At the WC level, Zr4CoNi3Si4 [No. 6] shows a theoretical Eg of 0.00 eV. According to r²SCAN+rVV10, PtNi7Si8 [Cm] (+3% uniaxial strain along [010]) has a theoretical Eg of 0.00 eV. At the PBE level, CoPd [Pm] (+6.75% shear strain between [001] and [010]) shows a theoretical Eg of 0.00 eV. When unstrained Pd0.5Co0.5 (alloy) is measured, the band gap is 0 eV (metallic, no gap). At the HSE06@PBE level, MgZn5O6 [No. 146] (ε_biax = +2% in the (0001) plane) shows a theoretical Eg of 2.78 eV. According to PBEsol, ZrSiC2 [No. 156] has a theoretical Eg of 0.68 eV. According to HSE06@PBE, In5Cl9 [No. 167] (under 6 GPa) has a theoretical Eg of 2.84 eV. At the PBEsol level, SnSi7 [Cm] (on the lattice of SnGe7) shows a theoretical Eg of 0.16 eV. At the PBEsol level, Be5Sc [No. 191] (-1.5% equibiaxial strain in (0001), other strain components zero) shows a theoretical Eg of 0.00 eV. At the r²SCAN level, delta′-NbN [P63/mmc] (+1% biaxial strain in the (0001) plane, other dimensions held) shows a theoretical Eg of 0.00 eV. As measured, unstrained NbN (δ, cubic, Fm-3m) has a band gap of 0 eV (a metal, no gap). At the B3LYP level, Cs2AgYBr6 [No. 123] (ordering with P4/mmm symmetry, 67% of pairs unlike) shows a theoretical Eg of 3.80 eV. According to LAK, Ga3PAsSb [P3m1] has a theoretical Eg of 0.00 eV. At the LDA level, Ta2GeC [No. 156] shows a theoretical Eg of 0.00 eV. At the MS2 level, CuBr [P63/mmc] shows a theoretical Eg of 0.59 eV. Experiment gives CuBr (γ, F-43m) a band gap of 2.91 eV (298 K, direct). At the GFN1-xTB (tight binding) level, B2NP [Pmm2] (at 0.5 GPa) shows a theoretical Eg of 0.68 eV. At the PBEsol level, Al3GaH12 [No. 166] shows a theoretical Eg of 1.89 eV. According to HSE06, rock-salt ScN [Fm-3m] has a theoretical Eg of 0.94 eV. Experimentally, it has a band gap of 0.9 eV. According to r²SCAN+D3(BJ), MgSnO2 [No. 6] has a theoretical Eg of 1.52 eV. According to r²SCAN, AlBiO4 [No. 82] has a theoretical Eg of 2.11 eV. At the HSE06@PBE level, Ta2O5 (tantalum pentoxide) [No. 65] (+3% uniaxial deformation along [001], cell otherwise fixed) shows a theoretical Eg of 3.82 eV. When unstrained Ta2O5 (Amm2) is measured, the band gap is 4.0 eV (powder, diffuse reflectance). According to rVV10, GaAlAsSb [No. 160] has a theoretical Eg of 0.00 eV. According to GW (G0W0@PBE), HgMgS2 [No. 156] (uniaxial strain ε = -1% along [0001]) has a theoretical Eg of 1.41 eV. At the PBEsol+D3 level, AuInCl4 [No. 12] shows a theoretical Eg of 0.88 eV. According to PBE+D3(BJ), WMoS4 [No. 187] (under 6 GPa) has a theoretical Eg of 0.50 eV. In experiments on WMoS4 (alloy, P63/mmc) at ambient pressure, the band gap is 1.4 eV (photoluminescence at ambient conditions). At the PBE level, Ge3ZrO8 [Amm2] shows a theoretical Eg of 1.99 eV. At the optB86b-vdW level, WMo3S8 [Pmm2] shows a theoretical Eg of 0.86 eV. According to optB88-vdW, MoTaS2Se2 [No. 187] has a theoretical Eg of 0.00 eV. According to r²SCAN, calcium carbide-II has a theoretical Eg of 2.31 eV. At the PBEsol level, MgHfO3 (magnesium hafnate) [No. 99] (at the lattice parameters of MgTiO3) shows a theoretical Eg of 2.09 eV. At the PBEsol0 level, NaAu7O4 [No. 12] shows a theoretical Eg of 2.35 eV. At the HSE06 level, a two-dimensional crystal of As (arsenic) (+3% in-plane uniaxial strain perpendicular to the shortest lattice vector, other dimensions fixed) shows a theoretical Eg of 0.92 eV. At the PBE0@PBE level, HfSnTe4 [No. 82] (ε_biax = -1.2% in the (001) plane) shows a theoretical Eg of 1.52 eV. At the PBEsol level, Hf5S2Se8 [No. 164] (ε_biax = +3% in the (0001) plane) shows a theoretical Eg of 0.42 eV. In experiments on unstrained HfS0.4Se1.6 (alloy, CdI2-type layered hexagonal, P-3m1), the band gap is 1.35 eV (300 K, optical absorption).